crystal, space group, case, method, remark, result, observed
AgScSn, P31m, -, r²SCAN+SOC, -, D(E) averaged from about 0.4 eV below to about 0.4 eV above EF 0.256 states/eV per atom, -
MgO2Zn(11-20) surface, P3m1, 9.9 Å film, SevenNet-0 (machine-learned potential), -, surface energy 1.13 J/m², -
RuTe2(001) surface, Pa-3, 6.4 Å film, PET-MAD-S 1.6 (machine-learned potential), -, surface energy 0.89 J/m², -
rock-salt TlBr, Fm-3m, "(001) surface, 10.2 Å film", PBE, -, CBM depth below vacuum 2.89 eV, -
CdMg3S3Se3Zn2, P31m, -, PBEsol, -, low-frequency dielectric constant 8.5, -
Pb2STe(11-20) surface, R-3m, 6.5 Å film, optB88-vdW, doubtful: it includes the strain energy of another functional's geometry, surface energy 0.60 J/m², -
rutile-type O2Si(100) surface, -, 6.3 Å film, WC, -, CBM depth below vacuum 3.97 eV, O2Si (amorphous): electron affinity 0.9 eV (298 K)
NbSTe, -, isolated sheet, r2SCAN, "doubtful: the average over energy may be far from the value at the Fermi level itself, and can even change the other way", D(E) averaged from about 0.4 eV below to about 0.4 eV above EF 0.728 states/eV per atom, -
Cs2FN, -, "(100) surface slab, about 7 Å thick (on the ordered crystal's own axes)", PW91, -, IP 4.12 eV, -
body-centered cubic Nb, -, -, r2SCAN, -, D(E) averaged from about 0.4 eV below to about 0.4 eV above EF 1.335 states/eV per atom, -
RbAuS, Cmcm, -, SevenNet-l3i5 (machine-learned potential), -, average volume per atom 32.3 Å^3/atom, volume 29.63 Å³/atom (diffraction)
BiSSbTe2, -, isolated sheet, r2SCAN, -, IP 5.37 eV, -
Cd2HgSeTe2(010) surface, Imm2, 9.2 Å film, PBEsol+D3(BJ), -, IP 5.29 eV, -
AlAs5Ga4, Imm2, -, PBEsol, -, calculated largest energy gap near the Fermi level 0.688 eV; calculated ε(lowest unoccupied) − ε(highest occupied) 0.688 eV, "Al0.2Ga0.8As (alloy, F-43m): band gap 1.7 eV (film, host layers of quantum well solar cell)"
CCa4I2Te(010) surface, C2/m, 6.2 Å film, PBE, -, average nearest-neighbor distance 2.647 Å; slab thickness d between the centres of the outermost atoms 4.656 Å; shortest interatomic contact 1.328 Å, -
ZrSn2S6, C2/m, "sheet, 1 layer", rev-vdW-DF2, -, calculated minimum direct energy gap 1.289 eV, -
antiperovskite Ca3OSn, -, "neutral Ca vacancy, 35-atom cell, from the pure elements", PET-MAD-S 1.6 (machine-learned potential), -, ΔEf 2.16 eV, -
α-Ga2O3(0001) surface, R-3c, 13.4 Å film, HSE06@PBE, -, IP 8.19 eV, -
L11 CuNi(10-10) surface, -, 3.6 Å film, PBEsol, -, surface energy 2.32 J/m², -
MoS4W, P-6m2, "neutral Mo vacancy, under +3% of biaxial strain in the (0001) plane, 24-atom cell", PBE+D3(BJ), -, average outward displacement of the defect's nearest neighbors 0.031 Å; maximum host-atom displacement Δr_max 0.053 Å, -
rock-salt PbTe(110) surface, -, 7.0 Å film, PBE, -, average nearest-neighbor distance 3.201 Å; slab thickness d between the centres of the outermost atoms 4.546 Å; shortest interatomic contact 3.151 Å, -
alpha-Sn, Fd-3m, -, PBEsol, -, D(E) averaged from about 0.4 eV below to about 0.4 eV above EF 0.079 states/eV per atom; highest Γ-point phonon frequency of the simulation cell 191.5 cm-1, -
Pd(111) surface, Fm-3m, 4.5 Å film, EAM (force field), -, surface energy 1.52 J/m², "Pd (fcc, Fm-3m): mean surface energy 2.1 J/m²"
BaHg3Sr2, P-3m1, -, TPSS, doubtful: it includes the strain energy of another functional's geometry, enthalpy of mixing ΔH_mix from the Pm-3m end members SrHg and BaHg 4.499 meV atom⁻¹, -